Relaxed structures from a DFT study of Ir on Pb's site in PbSe (Fm-3m)

They can include metastable forms and reference structures, such as a clean host or a free molecule. Learned potentials proposed many of the starting structures, and made any amorphous part.

A periodic cell (IrPb63Se64, charge +1), relaxed in r2SCAN+rVV10:
128
Lattice="-12.2813 0 12.2813 0 12.2813 12.2813 -12.2813 12.2813 0" pbc="T T T"
Se -12.258 12.3 2.582
Pb -15.279 12.302 3.043
Pb -6.104 3.098 3.101
Se -3.039 3.089 3.086
Pb -9.172 6.172 3.11
Se -6.111 6.163 3.094
Se -9.189 9.237 3.093
Pb -12.253 9.28 3.064
Se -15.31 12.302 6.145
Pb -9.18 3.099 6.177
Se -6.118 3.088 6.164
Pb -12.253 6.171 6.178
Se -9.188 6.163 6.171
Pb -6.114 6.16 6.168
Se -3.042 6.161 6.163
Pb -15.329 9.227 6.161
Pb -9.181 9.228 6.168
Se -6.118 9.233 6.163
Se -12.258 9.254 6.158
Pb -18.397 12.302 6.165
Se -9.211 12.304 6.155
Pb -15.329 15.377 6.159
Se -12.258 15.356 6.152
Pb -12.256 12.309 6.279
Se -9.196 3.089 9.242
Pb -15.33 6.156 9.233
Pb -9.182 6.159 9.239
Se -6.119 6.161 9.239
Pb -18.401 9.227 9.233
Se -15.33 9.233 9.232
Pb -12.257 9.212 9.212
Se -9.192 9.236 9.24
Pb -6.113 9.227 9.232
Se -3.048 9.235 9.234
Pb -15.362 12.304 9.2
Se -12.266 12.309 9.216
Pb -9.159 12.305 9.209
Se -6.116 12.302 9.25
Pb -18.404 15.377 9.233
Se -15.331 15.375 9.232
Pb -12.259 15.42 9.208
Se -9.193 15.373 9.239
Pb -15.332 18.451 9.232
Pb -12.26 3.052 9.275
Se -12.259 6.153 9.253
Pb -21.52 12.302 9.283
Se -18.418 12.302 9.252
Se -12.259 18.46 9.255
Se -12.267 2.578 12.297
Pb -15.288 3.052 12.303
Pb -18.385 6.17 12.31
Se -15.309 6.152 12.304
Se -9.201 6.154 12.312
Pb -12.251 6.274 12.312
Pb -15.352 9.211 12.306
Se -12.253 9.226 12.31
Pb -9.148 9.211 12.31
Pb -21.499 9.279 12.309
Se -18.405 9.253 12.304
Se -6.107 9.257 12.304
Ir -24.548 12.298 12.296
Se -21.981 12.3 12.304
Pb -18.284 12.308 12.306
Se -15.347 12.309 12.297
Pb -12.241 12.345 12.322
Se -9.165 12.309 12.307
Pb -6.21 12.31 12.299
Se -2.56 12.297 12.29
Pb -21.505 15.333 12.31
Se -18.411 15.355 12.305
Pb -15.355 15.419 12.304
Se -12.256 15.414 12.307
Pb -9.145 15.422 12.31
Se -6.104 15.353 12.304
Pb -12.251 18.405 12.313
Pb -18.393 18.451 12.31
Se -15.309 18.459 12.305
Se -9.201 18.462 12.312
Pb -15.293 21.556 12.303
Se -12.264 21.985 12.299
Pb -21.508 12.305 15.335
Se -6.104 12.303 15.348
Pb -24.534 15.333 15.339
Pb -15.324 6.158 15.381
Se -12.251 6.154 15.363
Pb -18.395 9.228 15.382
Se -15.323 9.236 15.371
Pb -12.253 9.211 15.416
Se -9.188 9.238 15.374
Se -18.407 12.303 15.351
Pb -15.353 12.305 15.404
Se -12.255 12.31 15.398
Pb -9.145 12.307 15.418
Se -21.471 15.373 15.373
Pb -18.397 15.38 15.381
Se -15.324 15.373 15.37
Pb -12.253 15.423 15.418
Se -9.189 15.374 15.374
Pb -21.455 18.442 15.389
Se -18.392 18.443 15.375
Pb -15.326 18.451 15.382
Se -12.251 18.463 15.363
Pb -18.387 21.509 15.382
Se -15.32 21.518 15.368
Pb -18.399 12.303 18.444
Se -15.313 12.302 18.447
Pb -12.263 12.311 18.353
Pb -21.463 15.38 18.446
Se -18.399 15.369 18.444
Pb -18.395 18.443 18.449
Se -15.324 18.442 18.445
Se -18.399 21.514 18.445
Pb -15.33 9.227 18.45
Se -12.258 9.258 18.456
Se -9.214 12.304 18.458
Pb -15.332 15.378 18.451
Se -12.259 15.354 18.459
Se -21.469 18.443 18.452
Pb -24.534 18.452 18.451
Pb -21.462 21.51 18.456
Pb -18.394 15.377 21.512
Se -15.329 15.369 21.515
Se -18.4 18.442 21.521
Pb -21.462 18.451 21.519
Se -21.476 21.519 21.523
Pb -15.292 12.299 21.552
Pb -24.54 21.557 21.551
Se -12.274 12.298 22.003

A periodic cell (IrPb26Se27, charge -3), relaxed in r2SCAN+rVV10 with forces of up to 0.15 eV/Å left:
54
Lattice="9.2109 0 -9.2109 0 9.2109 -9.2109 9.2109 9.2109 0" pbc="T T T"
Se 12.258 12.276 -15.399
Pb 15.354 12.313 -15.378
Se 15.33 15.372 -15.367
Pb 9.247 6.253 -15.342
Se 9.175 9.278 -15.248
Se 12.43 15.215 -12.492
Se 12.356 9.197 -12.377
Se 9.242 6.106 -12.308
Pb 6.247 6.162 -12.266
Se 6.187 9.244 -12.304
Pb 9.203 9.234 -12.287
Pb 12.29 12.22 -12.317
Pb 6.174 12.303 -12.254
Se 9.252 12.254 -12.254
Se 15.379 12.307 -12.285
Pb 9.243 3.072 -12.192
Pb 9.417 15.5 -12.095
Pb 12.128 18.218 -12.141
Ir 10.268 17.265 -9.957
Pb 12.185 3.13 -9.271
Se 12.279 6.165 -9.305
Pb 3.027 6.268 -9.277
Se 12.224 12.287 -9.264
Pb 6.16 3.109 -9.216
Se 9.159 3.176 -9.169
Se 6.23 6.201 -9.229
Pb 9.208 6.165 -9.165
Pb 15.325 6.279 -9.217
Pb 6.127 9.269 -9.229
Pb 12.281 9.264 -9.225
Se 15.246 9.308 -9.216
Se 3.022 9.379 -9.203
Pb 9.208 12.32 -9.209
Se 6.082 12.376 -9.205
Se 9.084 9.324 -9.061
Se 9.013 15.348 -9.1
Pb 6.16 0.049 -6.175
Pb 9.202 3.09 -6.155
Se 3.05 6.127 -6.192
Pb 12.307 6.141 -6.207
Se 9.185 6.167 -6.171
Pb 2.995 9.196 -6.21
Se 12.269 9.215 -6.208
Pb 12.247 12.278 -6.182
Se 6.11 3.119 -6.131
Pb 6.186 6.209 -6.13
Se 6.091 9.258 -6.129
Pb 9.225 9.255 -6.055
Se 9.184 12.343 -6.099
Se 3.108 3.045 -3.128
Pb 3.135 6.119 -3.098
Se 6.163 6.155 -3.101
Pb 6.198 9.221 -3.026
Se 9.192 9.271 -2.87

A periodic cell (IrPb26Se27, charge -2, atomic moments summing to 0.7 μB), relaxed in r2SCAN+rVV10 with forces of up to 0.18 eV/Å left:
54
Lattice="9.2109 0 -9.2109 0 9.2109 -9.2109 9.2109 9.2109 0" pbc="T T T"
Pb 6.23 9.245 -15.395
Se 12.276 12.269 -15.386
Se 15.367 15.354 -15.388
Se 9.245 9.173 -15.266
Se 15.274 12.442 -12.462
Pb 12.232 12.297 -12.364
Pb 6.158 6.233 -12.339
Se 9.245 6.162 -12.286
Pb 12.302 6.171 -12.278
Pb 9.236 9.212 -12.333
Se 12.307 9.239 -12.301
Se 6.129 9.261 -12.342
Se 9.238 12.355 -12.333
Se 12.308 15.381 -12.303
Pb 3.061 9.247 -12.221
Pb 15.493 9.403 -12.179
Pb 18.297 12.186 -12.191
Pb 9.214 15.395 -12.194
Ir 17.214 10.272 -9.881
Pb 15.336 12.264 -9.375
Se 6.219 6.106 -9.254
Pb 3.124 12.169 -9.284
Se 6.205 12.192 -9.289
Se 12.278 12.213 -9.251
Pb 6.255 15.224 -9.253
Se 9.436 2.957 -9.2
Pb 9.241 6.063 -9.217
Se 12.352 6.065 -9.226
Se 15.341 8.907 -9.167
Se 3.165 9.14 -9.216
Pb 6.136 9.155 -9.227
Pb 12.268 9.159 -9.214
Pb 9.246 12.252 -9.242
Se 9.278 15.193 -9.203
Pb 12.273 15.347 -9.235
Se 9.286 9.058 -9.055
Pb 9.184 2.994 -6.209
Se 6.145 3.082 -6.2
Se 3.093 6.128 -6.153
Pb 12.29 6.138 -6.181
Pb 6.185 6.17 -6.157
Pb 3.052 9.207 -6.187
Se 6.154 9.216 -6.193
Se 9.211 12.25 -6.162
Pb 6.141 12.283 -6.237
Pb 12.272 12.261 -6.179
Pb 9.225 15.361 -6.183
Se 9.236 6.082 -6.124
Pb 9.234 9.19 -6.12
Se 12.319 9.196 -6.137
Se 3.117 3.113 -3.115
Pb 6.138 3.121 -3.149
Se 6.181 6.185 -3.104
Se 9.254 9.243 -2.68

A periodic cell (IrPb26Se27, charge +3, net moment 2 μB), relaxed in HSE06:
54
Lattice="9.2109 0 -9.2109 0 9.2109 -9.2109 9.2109 9.2109 0" pbc="T T T"
Se 9.202 9.212 -15.88
Pb 15.338 12.304 -15.351
Se 15.381 15.375 -15.395
Se 12.292 12.268 -15.347
Pb 12.295 15.327 -15.347
Se 9.191 6.163 -12.256
Se 6.149 9.206 -12.282
Pb 9.239 9.216 -12.279
Se 12.278 9.211 -12.281
Pb 12.289 12.304 -12.303
Se 15.351 12.255 -12.289
Pb 15.359 15.329 -12.281
Se 12.245 15.375 -12.26
Se 9.2 12.25 -12.246
Pb 9.226 15.381 -12.238
Se 9.214 2.523 -9.214
Pb 6.168 3.051 -9.215
Pb 3.053 6.162 -9.212
Se 6.175 6.162 -9.238
Pb 9.227 6.199 -9.201
Se 12.239 6.168 -9.205
Se 2.553 9.212 -9.226
Pb 6.151 9.216 -9.19
Se 9.213 9.214 -9.215
Pb 12.275 9.209 -9.239
Se 15.875 9.209 -9.207
Pb 9.204 12.233 -9.225
Se 6.184 12.252 -9.23
Se 12.249 12.26 -9.197
Pb 6.188 15.381 -9.202
Se 9.209 15.896 -9.219
Se 6.179 3.047 -6.175
Pb 9.204 3.043 -6.189
Pb 0.006 6.161 -6.165
Se 9.224 6.171 -6.19
Pb 3.039 9.214 -6.182
Se 6.146 9.211 -6.154
Se 12.274 9.215 -6.152
Se 9.232 12.258 -6.179
Pb 6.132 0 -6.135
Pb 3.072 3.094 -6.147
Pb 6.141 6.119 -6.126
Se 3.072 6.166 -6.145
Pb 9.189 9.209 -6.15
Pb 3.085 0 -3.084
Pb 6.136 3.095 -3.082
Pb 3.092 6.119 -3.077
Se 6.13 6.153 -3.087
Se 3.043 3.046 -3.04
Pb 0.002 3.052 -3.048
Pb 6.178 9.209 -3.038
Se 9.222 9.209 -2.556
Pb 3.031 3.042 -0.015
Ir 9.214 9.209 -0.007

A periodic cell (IrPb26Se27, charge +2, net moment 1 μB), relaxed in HSE06:
54
Lattice="9.2109 0 -9.2109 0 9.2109 -9.2109 9.2109 9.2109 0" pbc="T T T"
Se 9.208 9.224 -15.891
Se 12.289 12.27 -15.356
Pb 15.356 12.322 -15.351
Se 15.363 15.393 -15.392
Pb 12.295 15.328 -15.347
Se 9.191 6.19 -12.261
Se 6.142 9.207 -12.291
Pb 9.244 9.223 -12.278
Se 12.27 9.217 -12.284
Se 9.199 12.237 -12.257
Se 15.351 12.245 -12.293
Pb 12.293 12.324 -12.287
Pb 15.361 15.331 -12.28
Se 12.25 15.393 -12.278
Pb 9.222 3.077 -12.234
Pb 15.396 9.227 -12.246
Pb 9.227 15.369 -12.221
Se 9.206 2.544 -9.226
Pb 6.198 3.077 -9.211
Pb 12.237 3.071 -9.216
Se 6.172 6.189 -9.24
Pb 9.226 6.176 -9.201
Se 12.243 6.199 -9.214
Se 2.542 9.223 -9.227
Pb 6.152 9.221 -9.188
Se 9.215 9.219 -9.216
Pb 12.28 9.217 -9.237
Se 15.877 9.221 -9.219
Se 6.174 12.237 -9.232
Se 12.239 12.248 -9.205
Pb 9.218 12.254 -9.212
Pb 6.211 15.369 -9.208
Pb 12.244 15.364 -9.212
Se 9.214 15.887 -9.222
Se 6.164 3.043 -6.169
Pb 9.216 3.072 -6.196
Se 3.067 6.188 -6.156
Se 9.217 6.198 -6.188
Pb 3.039 9.214 -6.183
Se 6.147 9.217 -6.161
Se 12.276 9.227 -6.157
Se 9.226 12.246 -6.189
Pb 9.223 15.364 -6.189
Pb 6.148 0.01 -6.147
Pb 3.083 3.107 -6.139
Pb 6.15 6.114 -6.134
Pb 9.193 9.214 -6.145
Pb 3.078 0.01 -3.073
Se 3.051 3.042 -3.057
Pb 6.148 3.112 -3.074
Pb 3.09 6.114 -3.072
Se 6.127 6.167 -3.094
Se 9.214 9.221 -2.554
Ir 9.208 9.212 -0.011

A periodic cell (IrPb26Se27, charge +1), relaxed in HSE06 with forces of up to 0.17 eV/Å left:
54
Lattice="9.2109 0 -9.2109 0 9.2109 -9.2109 9.2109 9.2109 0" pbc="T T T"
Se 9.24 9.203 -15.866
Pb 6.172 9.21 -15.377
Se 12.293 12.271 -15.351
Pb 15.361 12.296 -15.355
Se 15.377 15.368 -15.397
Pb 12.301 15.351 -15.342
Se 9.188 6.167 -12.259
Pb 3.057 9.211 -12.261
Se 6.135 9.203 -12.289
Pb 9.224 9.218 -12.294
Se 9.192 12.238 -12.253
Pb 12.286 12.296 -12.281
Se 15.343 12.258 -12.298
Pb 15.353 15.345 -12.286
Se 12.242 15.369 -12.264
Pb 9.208 3.05 -12.224
Se 12.22 9.207 -12.241
Pb 9.21 15.375 -12.227
Se 15.863 9.197 -9.25
Ir 9.21 0 -9.209
Se 9.213 2.522 -9.223
Pb 6.207 3.046 -9.222
Pb 12.226 3.049 -9.206
Se 6.17 6.165 -9.24
Pb 9.225 6.238 -9.201
Se 12.235 6.174 -9.204
Se 2.557 9.203 -9.199
Pb 6.13 9.218 -9.205
Se 9.215 9.232 -9.216
Pb 12.305 9.218 -9.217
Se 6.175 12.238 -9.235
Se 12.247 12.247 -9.199
Pb 9.214 12.281 -9.212
Pb 6.203 15.375 -9.219
Pb 12.243 15.376 -9.2
Se 9.206 15.879 -9.23
Se 6.171 3.043 -6.18
Pb 9.227 3.046 -6.206
Pb 0.02 6.167 -6.187
Se 9.225 6.174 -6.192
Pb 3.064 9.213 -6.155
Se 6.193 9.207 -6.2
Se 12.284 9.215 -6.152
Se 9.23 12.25 -6.179
Pb 3.086 3.081 -6.133
Pb 6.154 6.127 -6.139
Se 3.075 6.154 -6.144
Pb 9.207 9.219 -6.115
Pb 6.135 3.074 -3.08
Pb 3.078 6.127 -3.065
Se 6.125 6.144 -3.093
Pb 6.154 9.206 -3.064
Se 3.036 3.044 -3.048
Se 9.179 9.198 -2.564

A periodic cell (IrPb26Se27, charge -2, net moment 1 μB), relaxed in HSE06:
54
Lattice="9.2109 0 -9.2109 0 9.2109 -9.2109 9.2109 9.2109 0" pbc="T T T"
Se 12.223 12.281 -15.406
Se 15.303 15.35 -15.395
Pb 9.248 6.198 -15.346
Pb 12.217 9.178 -15.34
Pb 9.239 12.252 -15.321
Se 9.167 9.23 -15.224
Se 12.343 15.198 -12.446
Pb 6.227 6.127 -12.261
Se 9.198 6.057 -12.331
Se 12.327 9.148 -12.347
Se 6.181 9.19 -12.302
Pb 9.177 9.202 -12.31
Se 9.195 12.244 -12.288
Pb 12.327 12.19 -12.267
Se 15.341 12.258 -12.321
Pb 6.184 12.246 -12.225
Pb 9.348 15.385 -12.175
Pb 12.141 18.233 -12.161
Pb 9.271 3.018 -12.141
Ir 10.416 17.512 -9.969
Se 6.136 6.181 -9.252
Se 12.24 6.167 -9.306
Se 12.206 12.271 -9.28
Pb 12.225 15.425 -9.313
Pb 6.195 3.074 -9.181
Se 9.155 3.223 -9.199
Pb 12.262 3.168 -9.202
Pb 9.204 6.13 -9.174
Pb 15.347 6.253 -9.216
Pb 6.207 9.242 -9.241
Pb 12.305 9.255 -9.202
Se 15.239 9.272 -9.223
Pb 9.251 12.309 -9.16
Se 6.082 12.354 -9.244
Se 9.085 15.523 -9.249
Se 9.143 9.347 -9.067
Se 3.144 9.413 -9.13
Se 6.083 3.09 -6.173
Se 3.01 6.125 -6.224
Se 9.151 6.143 -6.169
Pb 12.318 6.136 -6.184
Se 12.261 9.201 -6.215
Pb 15.367 9.221 -6.176
Pb 6.171 6.179 -6.132
Se 6.085 9.225 -6.134
Pb 9.242 9.213 -6.127
Pb 6.179 12.265 -6.122
Se 9.156 12.32 -6.14
Pb 12.289 12.25 -6.124
Se 3.042 3.014 -3.12
Pb 3.117 6.093 -3.092
Se 6.116 6.097 -3.12
Pb 6.144 9.166 -3.031
Se 9.167 9.12 -2.822

A periodic cell (IrPb26Se27, charge -3), relaxed in HSE06 with forces of up to 0.13 eV/Å left:
54
Lattice="9.2109 0 -9.2109 0 9.2109 -9.2109 9.2109 9.2109 0" pbc="T T T"
Ir 17.06 17.005 -17.977
Pb 18.17 15.622 -15.662
Pb 15.627 18.156 -15.645
Se 12.336 12.311 -15.294
Se 9.317 9.325 -15.178
Se 15.289 15.215 -15.134
Pb 12.181 6.194 -12.343
Se 12.36 9.259 -12.254
Pb 6.128 12.201 -12.337
Pb 12.224 12.281 -12.306
Pb 18.382 12.267 -12.299
Pb 15.304 15.332 -12.254
Se 9.256 6.154 -12.223
Se 6.179 9.198 -12.217
Pb 9.169 9.22 -12.25
Se 9.275 12.336 -12.223
Se 15.413 12.268 -12.197
Se 12.329 15.384 -12.215
Pb 9.21 6.13 -9.264
Se 15.359 9.421 -9.286
Se 9.448 15.281 -9.299
Pb 12.197 3.087 -9.236
Pb 6.208 3.153 -9.205
Se 9.313 3.156 -9.167
Pb 3.139 6.283 -9.225
Pb 6.149 9.208 -9.237
Se 3.204 9.33 -9.168
Se 9.303 9.271 -9.159
Pb 12.24 9.262 -9.175
Pb 9.203 12.237 -9.209
Se 12.403 12.394 -9.161
Se 6.215 6.165 -9.077
Se 12.203 6.266 -9.132
Se 6.292 12.188 -9.119
Pb 9.17 3.107 -6.214
Pb 12.183 6.199 -6.155
Pb 3.078 9.233 -6.183
Pb 12.221 12.299 -6.205
Se 6.194 3.053 -6.072
Pb 6.082 6.1 -6.133
Se 9.251 6.141 -6.072
Se 3.103 6.164 -6.075
Se 6.139 9.204 -6.051
Pb 9.264 9.265 -6.087
Se 12.301 9.257 -6.079
Pb 6.137 12.182 -6.149
Se 9.251 12.309 -6.088
Pb 9.128 6.231 -3.078
Pb 6.184 9.143 -3.061
Pb 12.224 9.237 -3.061
Se 9.264 9.271 -3.087
Se 3.139 3.116 -3.018
Se 6.167 6.09 -3.016
Pb 5.99 5.978 -0.037

A periodic cell (IrPb26Se27, net moment 1 μB), relaxed in HSE06:
54
Lattice="9.2109 0 -9.2109 0 9.2109 -9.2109 9.2109 9.2109 0" pbc="T T T"
Se 9.237 9.222 -15.864
Se 15.367 15.373 -15.392
Se 12.301 12.282 -15.343
Pb 12.3 15.364 -15.341
Pb 12.284 6.142 -12.261
Pb 6.154 6.152 -12.279
Se 9.18 6.176 -12.289
Se 6.135 9.211 -12.294
Pb 9.226 9.22 -12.257
Se 12.231 9.216 -12.252
Se 9.187 12.249 -12.276
Pb 12.274 12.298 -12.272
Se 15.334 12.272 -12.307
Se 12.25 15.371 -12.275
Pb 9.206 3.079 -12.22
Pb 3.044 9.22 -12.243
Pb 9.215 15.36 -12.207
Se 6.144 6.181 -9.25
Se 15.848 9.216 -9.252
Se 9.214 2.566 -9.219
Pb 6.213 3.079 -9.227
Pb 12.222 3.079 -9.203
Pb 9.224 6.118 -9.205
Se 12.258 6.187 -9.203
Se 2.571 9.223 -9.195
Pb 6.171 9.22 -9.205
Se 9.215 9.22 -9.214
Pb 12.268 9.221 -9.218
Se 6.158 12.247 -9.245
Pb 9.219 12.325 -9.213
Se 12.269 12.256 -9.197
Pb 6.224 15.36 -9.219
Pb 12.228 15.363 -9.194
Se 9.202 15.874 -9.229
Pb 6.191 0.009 -6.181
Se 6.165 3.061 -6.176
Pb 9.229 3.077 -6.211
Se 9.229 6.183 -6.171
Pb 3.061 9.221 -6.159
Se 6.182 9.216 -6.198
Pb 9.213 9.22 -6.151
Se 12.277 9.22 -6.155
Pb 6.161 12.298 -6.157
Se 9.237 12.259 -6.161
Pb 9.238 15.365 -6.205
Pb 3.079 3.077 -6.142
Pb 6.172 6.141 -6.147
Se 3.08 6.159 -6.142
Se 3.046 3.06 -3.056
Pb 6.145 3.073 -3.079
Se 6.114 6.15 -3.105
Pb 6.165 9.219 -3.056
Se 9.182 9.215 -2.593
Ir 9.211 9.218 -0.012

A periodic cell (IrPb26Se27, charge -1), relaxed in HSE06:
54
Lattice="9.2109 0 -9.2109 0 9.2109 -9.2109 9.2109 9.2109 0" pbc="T T T"
Pb 9.23 6.177 -15.361
Se 12.212 12.301 -15.387
Pb 12.31 15.355 -15.364
Se 15.299 15.365 -15.412
Pb 12.196 9.188 -15.294
Pb 9.226 12.237 -15.331
Se 9.181 9.213 -15.209
Se 12.299 15.205 -12.408
Se 9.181 6 -12.344
Pb 6.192 6.105 -12.295
Se 12.341 9.14 -12.308
Se 6.176 9.17 -12.3
Pb 9.143 9.171 -12.334
Pb 15.301 9.154 -12.271
Se 9.168 12.202 -12.292
Pb 12.323 12.206 -12.274
Se 15.321 12.248 -12.329
Pb 9.237 15.271 -12.287
Pb 6.156 12.226 -12.241
Pb 12.13 18.224 -12.166
Pb 9.256 2.981 -12.115
Ir 10.519 17.572 -9.803
Se 6.089 6.211 -9.277
Se 12.219 6.239 -9.291
Pb 6.212 9.261 -9.26
Se 12.204 12.32 -9.268
Se 6.095 12.376 -9.257
Pb 12.271 15.362 -9.299
Se 9.112 15.617 -9.334
Pb 6.203 3.077 -9.194
Se 9.168 3.257 -9.201
Pb 12.287 3.269 -9.174
Pb 9.198 6.132 -9.203
Pb 15.362 6.289 -9.239
Pb 12.322 9.283 -9.182
Se 15.254 9.29 -9.236
Pb 9.25 12.321 -9.159
Se 3.193 9.546 -9.084
Se 9.172 9.38 -9.026
Se 6.081 3.09 -6.189
Se 2.998 6.143 -6.212
Pb 6.145 6.168 -6.158
Se 9.142 6.154 -6.184
Se 6.093 9.226 -6.15
Pb 9.203 9.22 -6.175
Se 12.267 9.215 -6.18
Pb 15.329 9.223 -6.206
Pb 3.068 3.048 -6.094
Pb 6.17 12.263 -6.131
Se 9.155 12.326 -6.146
Se 3.016 3.006 -3.089
Pb 3.083 6.077 -3.105
Se 6.092 6.087 -3.138
Se 9.201 8.981 -2.536

A periodic cell (IrPb26Se27, net moment 1 μB), relaxed in HSE06:
54
Lattice="9.2109 0 -9.2109 0 9.2109 -9.2109 9.2109 9.2109 0" pbc="T T T"
Se 12.207 12.277 -15.397
Se 15.286 15.366 -15.417
Pb 9.227 6.158 -15.324
Pb 9.23 12.222 -15.329
Pb 12.319 15.326 -15.339
Se 9.18 9.203 -15.212
Pb 12.23 9.161 -15.247
Se 9.156 5.993 -12.355
Se 12.263 15.218 -12.4
Se 12.32 9.125 -12.312
Se 6.135 9.169 -12.29
Pb 9.139 9.178 -12.34
Pb 15.295 9.171 -12.251
Se 9.144 12.191 -12.304
Pb 12.325 12.228 -12.284
Se 15.294 12.251 -12.333
Pb 9.219 15.243 -12.314
Pb 15.388 15.321 -12.298
Pb 12.215 18.287 -12.304
Pb 6.161 12.24 -12.235
Pb 9.259 3.003 -12.124
Ir 10.602 17.504 -9.863
Se 9.123 15.651 -9.359
Se 6.05 6.222 -9.283
Se 12.205 6.272 -9.302
Se 12.196 12.33 -9.266
Se 6.082 12.369 -9.266
Pb 6.229 3.086 -9.182
Se 9.167 3.274 -9.219
Pb 12.306 3.31 -9.171
Pb 9.209 6.133 -9.191
Pb 15.355 6.299 -9.226
Pb 6.228 9.278 -9.216
Pb 12.336 9.285 -9.172
Se 15.245 9.287 -9.243
Pb 12.334 15.282 -9.225
Se 3.144 9.579 -9.089
Pb 9.237 12.323 -9.134
Se 9.156 9.404 -9.04
Se 6.073 3.082 -6.201
Se 2.987 6.13 -6.209
Se 9.136 6.152 -6.2
Se 6.085 9.217 -6.159
Pb 9.196 9.228 -6.181
Se 12.252 9.202 -6.185
Pb 15.366 9.224 -6.19
Se 9.152 12.317 -6.158
Pb 3.087 3.041 -6.08
Pb 6.169 6.161 -6.135
Pb 6.174 12.269 -6.116
Se 2.995 2.986 -3.09
Pb 3.084 6.077 -3.09
Se 6.064 6.105 -3.131
Se 9.242 8.97 -2.524

A periodic cell (IrPb26Se27, charge +3, net moment 2 μB), relaxed in DD-RSH-CAM with forces of up to 0.16 eV/Å left:
54
Lattice="9.2109 0 -9.2109 0 9.2109 -9.2109 9.2109 9.2109 0" pbc="T T T"
Se 9.21 9.215 -15.86
Se 12.29 12.265 -15.351
Pb 15.341 12.304 -15.351
Se 15.381 15.377 -15.393
Pb 12.295 15.329 -15.343
Pb 9.212 3.053 -12.254
Se 9.192 6.165 -12.257
Se 6.154 9.205 -12.28
Pb 9.239 9.214 -12.294
Se 12.27 9.211 -12.272
Pb 12.29 12.304 -12.299
Se 15.354 12.252 -12.289
Pb 15.355 15.326 -12.283
Se 12.246 15.376 -12.259
Se 9.199 12.246 -12.248
Pb 9.224 15.379 -12.236
Se 9.22 2.536 -9.22
Pb 12.239 3.046 -9.224
Pb 6.176 3.05 -9.219
Se 6.171 6.163 -9.236
Pb 9.223 6.181 -9.202
Se 12.242 6.173 -9.204
Se 2.559 9.215 -9.227
Pb 6.135 9.214 -9.19
Se 9.215 9.215 -9.217
Pb 12.291 9.211 -9.239
Se 15.854 9.211 -9.215
Ir 18.415 9.205 -9.208
Se 6.181 12.25 -9.229
Pb 9.205 12.249 -9.221
Se 12.251 12.256 -9.197
Pb 6.194 15.381 -9.207
Pb 12.257 15.372 -9.211
Se 9.215 15.877 -9.224
Se 6.177 3.045 -6.175
Pb 9.207 3.044 -6.194
Se 9.223 6.173 -6.184
Pb 3.042 9.212 -6.176
Se 6.152 9.21 -6.158
Se 12.273 9.216 -6.157
Se 9.231 12.257 -6.176
Pb 9.22 15.373 -6.175
Pb 3.074 3.096 -6.144
Pb 6.14 6.118 -6.13
Se 3.072 6.168 -6.148
Pb 9.189 9.211 -6.135
Pb 15.351 9.211 -6.144
Pb 3.081 0 -3.081
Pb 6.133 3.095 -3.083
Pb 3.09 6.119 -3.078
Se 6.135 6.156 -3.085
Se 3.042 3.045 -3.04
Pb 6.173 9.21 -3.042
Se 9.223 9.211 -2.561

A periodic cell (IrPb26Se27, charge +2, net moment 1 μB), relaxed in DD-RSH-CAM with forces of up to 0.13 eV/Å left:
54
Lattice="9.2109 0 -9.2109 0 9.2109 -9.2109 9.2109 9.2109 0" pbc="T T T"
Se 9.237 9.214 -15.859
Pb 9.233 6.19 -15.375
Pb 9.223 12.239 -15.396
Se 15.388 15.361 -15.409
Se 12.292 12.307 -15.349
Pb 12.307 15.369 -15.34
Pb 6.151 6.161 -12.284
Se 9.186 6.155 -12.252
Se 6.144 9.207 -12.284
Pb 9.229 9.223 -12.315
Se 9.191 12.272 -12.26
Pb 12.288 12.281 -12.292
Se 15.339 12.281 -12.303
Se 12.234 15.36 -12.256
Se 12.22 9.219 -12.238
Ir 9.214 0.019 -9.223
Se 9.205 2.551 -9.223
Pb 3.054 6.191 -9.198
Se 6.183 6.155 -9.246
Pb 9.231 6.208 -9.203
Se 12.243 6.166 -9.207
Se 2.578 9.216 -9.195
Pb 6.118 9.224 -9.204
Se 9.215 9.215 -9.215
Pb 12.318 9.215 -9.226
Se 15.849 9.211 -9.247
Pb 3.037 12.241 -9.209
Pb 9.215 12.225 -9.216
Pb 15.394 12.245 -9.224
Se 6.171 12.271 -9.241
Se 12.236 12.284 -9.202
Se 9.212 15.906 -9.216
Pb 6.154 0.006 -6.151
Se 6.183 3.074 -6.191
Se 9.226 6.166 -6.191
Pb 3.071 9.217 -6.151
Se 6.199 9.22 -6.209
Se 12.271 9.231 -6.162
Se 9.231 12.283 -6.193
Pb 3.083 3.069 -6.14
Se 3.073 6.155 -6.144
Pb 6.152 6.157 -6.132
Pb 9.206 9.216 -6.109
Pb 6.141 12.283 -6.144
Pb 3.071 0.008 -3.066
Pb 6.139 3.067 -3.082
Se 6.122 6.127 -3.097
Pb 3.088 6.158 -3.069
Pb 6.151 9.221 -3.069
Se 3.03 3.075 -3.039
Pb 9.22 6.196 -3.023
Pb 9.208 12.246 -3.037
Se 9.182 9.213 -2.589
Pb 6.194 6.194 0.001
